Within DFT-PBEsol, CdSb2O6 [P63/mcm] is found to have a volume of 13.2 Å³/atom.

monoclinic SbXeF7 [P2_1/m, No. 11] was studied in r2SCAN+D4, where its volume equals 19.7 Å³/atom.

Within r2SCAN+U, orthorhombic Ba2CrO3 [Immm, No. 71] is found to have a volume of 17.4 Å³/atom.

orthorhombic Rb2SnAs2 [Ibam, No. 72] was studied in DFT-PBE, where its volume equals 38.0 Å³/atom. Experimentally, it has a volume of 36.15 Å³/atom (diffraction).

Within DFT-PBE, orthorhombic Y3Ir4Ga4 [Immm, No. 71] is found to have a volume of 18.9 Å³/atom.

Mg2AlSi2N5 [P21] was studied in DFT-r2SCAN, where its volume equals 10.6 Å³/atom.

Within DFT-PBE, cubic EuPtSi [P2_13, No. 198] is found to have a volume of 22.2 Å³/atom.

trigonal NaLiAu2P2 [P-3m1, No. 164] was studied in DFT-PBE, where its volume equals 20.0 Å³/atom.

Within DFT-PBE, tetragonal KCaP [P4/nmm, No. 129] is found to have a volume of 31.7 Å³/atom.

Within r2SCAN+rVV10, trigonal Tl2Zr5Se8Br6 [P-3, No. 147] is found to have a volume of 28.7 Å³/atom.

Within r2SCAN+U, Mn5CCl6 [F-43m] is found to have a volume of 25.7 Å³/atom.

Within DFT-r2SCAN, tetragonal BaSr2WO6 [I-4, No. 82] is found to have a volume of 15.3 Å³/atom.

Within r2SCAN+rVV10, monoclinic CrNb2S4 [Cc, No. 9] is found to have a volume of 17.3 Å³/atom.

Within DFT-r2SCAN, tetragonal BaFe2As2 [I4/mmm, No. 139] is found to have a volume of 21.5 Å³/atom. In the lab, it shows a volume of 20.43 Å³/atom (293 K, diffraction).

monoclinic W3Se2Br12 [C2/m, No. 12] was studied in r2SCAN+rVV10, where its volume equals 28.9 Å³/atom.

Within r2SCAN+rVV10, monoclinic Li3BO3 [P2/c, No. 13] is found to have a volume of 8.3 Å³/atom. In the lab, Li3BO3 (P21/c) shows a volume of 8.74 Å³/atom (diffraction).

InMoF6 [R-3] was studied in DFT-r2SCAN, where its volume equals 14.4 Å³/atom.

Within r2SCAN+rVV10, triclinic BaGa2GeS6 [P1, No. 1] (no spin) is found to have a volume of 23.1 Å³/atom.

hexagonal ZrCo3Be2 [P6/mmm, No. 191] was studied in DFT-PBE, where its volume equals 11.4 Å³/atom.

Within DFT-PBE, Lu2Mo3Si4 [P21/c] is found to have a volume of 16.4 Å³/atom.

Within r2SCAN+rVV10, cubic RbTl2SbF6 [Fm-3m, No. 225] is found to have a volume of 21.3 Å³/atom.

tetragonal Cr4Rh3Ge [P4/mmm, No. 123] was studied in DFT-PBE, where its volume equals 13.5 Å³/atom.

Within DFT-r2SCAN, tetragonal RhCuZn2 [P4/mmm, No. 123] is found to have a volume of 12.9 Å³/atom.

Within DFT-r2SCAN, V5Si3C Nowotny phase is found to have a volume of 11.8 Å³/atom.